- ZnSe, uniaxially strained by +1% along [111]: RPBE volume 24.6 Å³/atom; vs observed: unstrained ZnSe (F-43m): volume 22.55 Å³/atom (diffraction)
- tetragonal MgY2Ge2 (P4/mbm), biaxially strained by +3% in the (100) plane: LDA volume 22.0 Å³/atom
- rhombohedral HfTiO4 (R-3m): SevenNet-l3i5 (machine-learned potential) volume 10.1 Å³/atom
- zincblende TaC: PBE volume 14.1 Å³/atom; vs observed: TaC (Fm-3m): volume 11.04 Å³/atom (diffraction)
- t-ZrO2: SevenNet-0+D3(BJ) (machine-learned potential) volume 11.5 Å³/atom; vs observed: volume 11.13 Å³/atom (diffraction)
- orthorhombic TaSb2VO10 (Amm2), biaxially strained by +1.5% in the (010) plane: PBEsol volume 16.3 Å³/atom
- WMoS4 (P-3m1), -3% biaxial strain in the (0001) plane: LDA volume 16.1 Å³/atom
- monoclinic SnGeSb2TeSe4 (Cm): r2SCAN volume 29.0 Å³/atom
- high-temperature tetragonal La2CuO4: SevenNet-0 (machine-learned potential) volume 13.7 Å³/atom; vs observed: La2CuO4 (Cmce): volume 13.63 Å³/atom (diffraction)
- trigonal ScGe2SbS5 (P3m1): r2SCAN+rVV10 volume 21.2 Å³/atom
- wurtzite AlAs (P63mc): LAK volume 23.6 Å³/atom; vs observed: AlAs (F-43m): volume 22.67 Å³/atom (diffraction)
- δ-WN (P-6m2), -1.5% biaxial strain in the (11-20) plane: revPBE volume 10.2 Å³/atom; vs observed: unstrained WN (P-6m2): volume 10.23 Å³/atom (diffraction)